Simulation summary

According to r2SCAN meta-GGA, Sc2Te3 (Fddd, #70) has a volume per atom of 30.4 Å3/atom. Measurements on Sc2Te3 (Fddd) find a volume of 29.41 Å³/atom (298 K, diffraction). According to r2SCAN+U, NiLu3O6 (Cmc21, #36) has a volume per atom of 12.4 Å3/atom. According to r2SCAN meta-GGA, Au4SmK (F-43m, #216) has a volume per atom of 21.8 Å3/atom. At the DFT (PBE) level, MnSiB (Pmn21, #31) (spin polarization neglected) shows a volume per atom of 10.5 Å3/atom. At the r2SCAN meta-GGA level, Mg2GeO4 (Fd-3m, #227) shows a volume per atom of 10.0 Å3/atom. Experimentally, it has a volume of 10.01 Å³/atom (diffraction). At the r2SCAN meta-GGA level, Ga2SrP2 (P63/mmc, #194) shows a volume per atom of 22.4 Å3/atom. At the optB86b-vdW level, PdSi2S5 (Amm2, #38) shows a volume per atom of 24.3 Å3/atom. At the DFT (PBE) level, Zn2La (Fd-3m, #227) shows a volume per atom of 21.4 Å3/atom. In experiments on Zn2La (Imma), the volume is 23.00 Å³/atom (diffraction). At the DFT (PBE) level, full-Heusler SnPd2Y shows a volume per atom of 19.6 Å3/atom. As measured, it has a volume of 18.96 Å³/atom (diffraction). At the r2SCAN+D4 level, Ir2RhTe3Cl3 (C2/m, #12) shows a volume per atom of 23.8 Å3/atom. At the r2SCAN+U level, MnFeO4H (P21, #4) shows a volume per atom of 8.7 Å3/atom. According to r2SCAN meta-GGA, Ni2Co10Mn3Sc3 (Cm, #8) has a volume per atom of 12.9 Å3/atom. According to r2SCAN+rVV10, Mn3FeCrS5 (C2221) has a volume per atom of 20.2 Å3/atom. At the r2SCAN meta-GGA level, Al4Mo (Im-3m, #229) shows a volume per atom of 20.3 Å3/atom. At the r2SCAN+rVV10 level, RePN4 (I-4, #82) shows a volume per atom of 18.1 Å3/atom. According to DFT (PBE), Ru2DySi2 (I4/mmm, #139) has a volume per atom of 16.7 Å3/atom. In experiments on Ru2DySi2 (I4/mmm), the volume is 16.04 Å³/atom (diffraction). At the HSE06 hybrid DFT level, ZnLi2GeO4 (I-42m, #121) shows a volume per atom of 10.7 Å3/atom. At the r2SCAN+U level, NiLi2GeO4 (Pmn21, #31) shows a volume per atom of 10.6 Å3/atom. According to r2SCAN meta-GGA, double perovskite TaYBa2O6 (Fm-3m, #225) has a volume per atom of 15.1 Å3/atom. According to r2SCAN meta-GGA, Ca2ZnGe (Pmn21) has a volume per atom of 25.3 Å3/atom. According to r2SCANh, AcRa2AsO6 (Fm-3m, #225) has a volume per atom of 15.8 Å3/atom. At the r2SCAN meta-GGA level, Zn2Rh2Er5 (I4/mmm, #139) shows a volume per atom of 21.8 Å3/atom. At the r2SCAN+U level, Ni2NaRbF6 (P4mm, #99) shows a volume per atom of 13.0 Å3/atom. At the r2SCAN meta-GGA level, TaZrAs (I4/mmm, #139) shows a volume per atom of 18.4 Å3/atom.